We ran LDA on cubic GaNbPt (F-43m, cubic) and found that its theoretical band gap is 0.43 eV. We ran PBEsol on tetragonal AgBaMg2Si (I4mm, tetragonal) and found that its theoretical band gap is 0.00 eV. We ran HSE06 on tetragonal Au2La3Zn (P4/mmm, tetragonal) and found that its theoretical band gap is 0.00 eV. We ran r2SCAN on trigonal magnesium carbonate (P321, trigonal) (+1% uniaxial strain parallel to [0001]) and found that its theoretical band gap is 5.53 eV. We ran GFN1-xTB (tight binding) on 3R-MoSe2 (R3m) (+2.4% biaxial strain in the (0001) plane) (remark: doubtful: it relaxed to a cell whose proportions differ from the given one's by over 8%) and found that its theoretical band gap is 0.74 eV. Measurements on MoSe2 (3-layer polytype, R3m) find an optical gap of 1.51 eV (nanostructure, 2 layers, photoluminescence). When SrTeF6 (C2/m) is calculated with HSE06, the theoretical band gap is 5.68 eV. We ran DD-r²SCANH+SOC on orthorhombic O5Sn2Zn (Cmcm, orthorhombic) and found that its theoretical band gap is 4.04 eV. When tetragonal Hf3Si2 (P4/mbm, tetragonal) (-2% equibiaxial strain in (110)) is calculated with AM05, the theoretical band gap is 0.00 eV. When monoclinic AcNaSe2Sr2Te2 (P2/m, monoclinic) is calculated with mBJ, the theoretical band gap is 2.08 eV. When orthorhombic Au5Fe (Cmmm, orthorhombic) is calculated with PBEsol+DMFT, the theoretical band gap is 0.00 eV. When trigonal SSeTe2Ti2 (P3m1, trigonal) (-3.6% equibiaxial strain in (0001)) is calculated with PBEsol+DMFT, the theoretical band gap is 0.00 eV. We ran PBEsol on tetragonal AlPt5Si (P4/mmm, tetragonal) and found that its theoretical band gap is 0.00 eV.